HgSiO3 (C2/m)
functional: PBE+D3
calculated smallest direct gap: 0.677 eV

Cs2Sr2Cl3Br3 (P-4m2)
functional: PBEsol+D3
calculated smallest direct gap: 4.749 eV

HfSnO4 (Cmmm), +2% uniaxial strain along [010]
functional: PBE0@PBE
calculated smallest direct gap: 4.852 eV

FeSi-type RuSi
functional: DFT-HSE06
remark: doubtful: the step to a band edge, which was taken from another method's bands, may not hold here
calculated smallest direct gap: 0.695 eV
expt.: band gap 0.26 eV (electrical transport)

B2NP (P3m1), uniaxial ε_[0001] = +3%, ε_⊥ = 0
functional: HSEsol
calculated smallest direct gap: 1.520 eV

CdMg3STe3 (Pmm2)
functional: DFT-PBE
calculated smallest direct gap: 1.480 eV

CsGaO2 (Fd-3m), under 15 GPa pressure
functional: HSE06@PBE
calculated smallest direct gap: 5.977 eV

ZrSi3C4 (P3m1)
functional: DFT-PBEsol
calculated smallest direct gap: 0.857 eV

ordered Cd0.5Hg0.5Br2 (P-4m2), -0.75% (001) biaxial strain
functional: PBE+D3(BJ)
calculated smallest direct gap: 1.718 eV

ordered Hg0.5Zn0.5S (P3m1), -2.4% (0001) biaxial strain
functional: DFT-r2SCAN
calculated smallest direct gap: 0.850 eV

Y2ScInN4 (C2/m), uniaxial ε_[001] = +2.4%, ε_⊥ = 0
functional: DFT-r2SCAN
calculated smallest direct gap: 1.885 eV

ordered GaSe0.5S0.5, two-dimensional structure, uniaxial Δa/a_0 = +2% at fixed transverse dimensions, with a the shortest lattice vector
functional: DFT-PBE
calculated smallest direct gap: 1.917 eV